DFT results

Task: estimate the GGA-PBE result for MnCoAs (space group Pmm2).
Answer: computed band gap 0.00 eV

Q: What does B3LYP give for HfTiO4 (space group #5) ((001) in-plane biaxial strain of +2%, no out-of-plane cell relaxation)?
A: The computed band gap is 4.51 eV.
In the lab, HfTiO4 (orthorhombic, Pbcn) shows an optical gap of 3.42 eV (film, annealed, indirect allowed transition, XPS Hf:Ti 0.38:0.62, optical absorption).

Task: estimate the HSE06@PBE result for PbZrO3 (space group #63).
Answer: computed band gap 3.08 eV

Task: estimate the MS2 result for GeCO4 (space group F-43m).
Answer: computed band gap 3.23 eV

Q: What does HSE06@PBE give for SnGe5S6 (space group #6) (remark: doubtful: the step to a band edge, which was taken from another method's bands, may not hold here)?
A: The computed band gap is 0.49 eV.

Task: estimate the PBE+D3 result for Au3Ag3Ga2 (space group #187).
Answer: computed band gap 0.00 eV

Task: estimate the GGA-PBE result for CaSn (space group #63).
Answer: computed band gap 0.00 eV

Task: estimate the rev-vdW-DF2 result for Mg3GeO4 (space group Cm).
Answer: computed band gap 2.09 eV

Q: What does r²SCAN give for fcc Cu (under uniaxial strain of +0.8% in the [110] direction)?
A: The computed band gap is 0.00 eV.
Experimentally, unstrained Cu (Fm-3m) has a band gap of 0 eV (a metal, no gap).

Q: What does r²SCAN give for Sn3GeTe3Se (space group R3m)?
A: The computed band gap is 0.00 eV.

Task: estimate the GGA-PBEsol result for Ga5Al2P2As5 (space group R3m).
Answer: computed band gap 0.86 eV

Q: What does PBE0 give for SnGe3S4 (space group #12) ((001) in-plane biaxial strain of -3%, no out-of-plane cell relaxation)?
A: The computed band gap is 0.00 eV.
Experimentally, Ge0.75Sn0.25S (Pnma) has a band gap of 1.4 eV (nanostructure, diffuse reflectance).

Task: estimate the RPBE result for Ga4PAs3 (space group #6).
Answer: computed band gap 0.86 eV
As measured, Ga4PAs3 (alloy, F-43m) has a band gap of 1.72 eV (film, photoluminescence).

Task: estimate the HSE06@PBE result for CdZnTe2 (space group #160).
Answer: computed band gap 1.33 eV

Task: estimate the GW (G₀W₀@PBEsol) result for Ga3AlN4 (space group #156).
Answer: computed band gap 3.82 eV
Experiment gives Ga3AlN4 (alloy, P63mc) a band gap of 3.95 eV (film, 106 nm, 300 K, spectroscopic ellipsometry).

Task: estimate the HSE result for YGaN2 (space group #164).
Answer: computed band gap 1.31 eV

Task: estimate the GGA-PBE result for HfTiNbN3 (space group #156) ((0001) in-plane biaxial strain of -1.6%).
Answer: computed band gap 0.00 eV

Q: What does HSE give for PbTiO2S (space group #25)?
A: The computed band gap is 1.20 eV.

Task: estimate the r²SCAN result for GeSi2O6 (space group #21).
Answer: computed band gap 5.36 eV

Q: What does GGA-PBEsol give for CoPd (space group #166) (under uniaxial strain of -1.5% in the [0001] direction)?
A: The computed band gap is 0.00 eV.
In experiments on unstrained Pd0.5Co0.5 (alloy), the band gap is 0 eV (metallic, no gap).

Task: estimate the DFT-LDA result for GaAl3O6 (space group #8).
Answer: computed band gap 3.47 eV
As measured, GaAl3O6 (alloy, R-3c) has a band gap of 7.88 eV (film, XPS energy-loss onset).

Q: What does GGA-PBEsol give for BaLaFe2O6 (space group #225) (spin polarization neglected)?
A: The computed band gap is 0.00 eV.

Q: What does HSE06@PBE give for B1 AgCl (starting from the halite prototype)?
A: The computed band gap is 2.35 eV.
Experiment gives AgCl (Fm-3m) a band gap of 3.2 eV (rock-salt, 300 K, indirect).

Task: estimate the HSE result for Pb2SSe (space group #166).
Answer: computed band gap 0.95 eV
As measured, PbS0.5Se0.5 (alloy, Fm-3m) has a band gap of 0.33 eV (300 K).

Task: estimate the r²SCAN result for ZnSiN2 (space group #156) (+2% [0001] uniaxial strain, lateral dimensions fixed).
Answer: computed band gap 0.74 eV

Task: estimate the GGA-PBE result for ZnTe (space group #216).
Answer: computed band gap 1.09 eV
When it is measured, the band gap is 2.3 eV (bulk).

Task: estimate the r²SCAN result for SnSi4 (space group Imma).
Answer: computed band gap 0.21 eV

Q: What does GGA-PBEsol give for In7P (space group P-6m2)?
A: The computed band gap is 0.00 eV.

Task: estimate the PBE0 result for ScIn3N4 (space group #221) (+2.4% [111] uniaxial strain, lateral dimensions fixed) (remark: doubtful: the step to a band edge, which was taken from another method's bands, may not hold here).
Answer: computed band gap 1.46 eV

Q: What does GGA-PBEsol give for Mn2Pd (space group #164) (remark: doubtful)?
A: The computed band gap is 0.00 eV.

Task: estimate the GGA-PBE result for CuAu-ordered AlGaN2 (space group P-4m2).
Answer: computed band gap 2.85 eV

Q: What does RPBE give for MgMn6Sn6 (space group #191)?
A: The computed band gap is 0.00 eV.